Simulation summary

| crystal | symmetry | system | experiment | functional | remark | average volume per atom [A^3/atom] |
|---|---|---|---|---|---|---|
| Al₅NbTi₆ | Cmmm, orthorhombic | +0.8% biaxial strain in the (010) plane | - | DFT-HSE06 | - | 16.3 |
| Al3Cu3SeS5 | P31m | - | - | PET-OMat-S (machine-learned potential) | - | 17.2 |
| SnAg₂MgS₄ | P4̄2m, tetragonal | - | - | DFT-PBEsol | - | 23.2 |
| rhombohedral NiLaO₃ | - | +1.2% uniaxial strain along [1-100] | unstrained NiLaO3 (R-3c): volume 11.25 Å³/atom (diffraction) | DFT-PBEsol | - | 10.9 |
| ZnHgSe₂ | Ima2, orthorhombic | - | - | DFT-HSE06 | - | 26.2 |
| α-WCl₆ | - | at 3 GPa | WCl6 (R-3) at ambient pressure: volume 25.50 Å³/atom (diffraction) | rev-vdW-DF2 | - | 21.9 |
| MgAgZn2Te4 | Ama2 | - | - | DFT-r2SCAN | - | 30.5 |
| GeSi₄C₂ | R3m, rhombohedral | +1% biaxial strain in the (0001) plane | - | DFT-PBEsol | - | 14.3 |
| In₂Au₄SbBi | Fmmm, orthorhombic | - | - | AM05 | doubtful: it relaxed to a cell whose proportions differ from the given one's by over 8% | 23.1 |
| ZnPt₂CaGe | P4/nmm, tetragonal | - | - | AM05 | - | 18.1 |
| K2BaTa2O7 | I4/mmm | - | - | DFT-HSE06 | - | 14.7 |
| FeBi₂TiO₆ | R3̄, rhombohedral | +1.5% biaxial strain in the (0001) plane | - | DFT-PBEsol | - | 12.3 |
| CsScS2 | P63/mmc | - | - | DFT-PBEsol | - | 24.8 |
| GaTi₂C | R3m, rhombohedral | +2% uniaxial strain along [1-100] | - | DFT-r2SCAN | - | 13.8 |
| Ge₅Se₃Te₂ | R3̄m, rhombohedral | - | - | DFT-r2SCAN | - | 23.9 |
| Ag₄Sr | I4/mmm, tetragonal | +1.6% biaxial strain in the (100) plane | - | PET-MAD-S 1.6 (machine-learned potential) | - | 23.1 |
| Pt₅Ni₄Ti | P4/mmm, tetragonal | - | - | DFT-PBEsol | - | 13.2 |
| FePbGe | P4/mbm | - | - | MACE-MPA-0 (machine-learned potential) | - | 18.9 |
| InAl5As3P3 | P3m1 | -1.5% uniaxial strain along [11-20] | - | DFT-r2SCAN | - | 22.3 |
| Ag₃Au₂Pd₄ | C2/m, monoclinic | - | - | DFT-r2SCAN | - | 16.2 |
| Zn₄Cd₂STe₂Se₃ | Cm, monoclinic | -3% biaxial strain in the (001) plane | - | Stillinger-Weber (force field) | - | 24.8 |
| InSb | P6̄m2, hexagonal | - | InSb (F-43m): volume 33.85 Å³/atom (diffraction) | mBEEF | - | 26.0 |
| NiV | P4/mmm, tetragonal | -1% uniaxial strain along [001] | - | DFT-PBEsol | - | 11.4 |
| Ni₃PdTi₂HfP₄ | Pm, monoclinic | - | - | DFT-r2SCAN | - | 14.2 |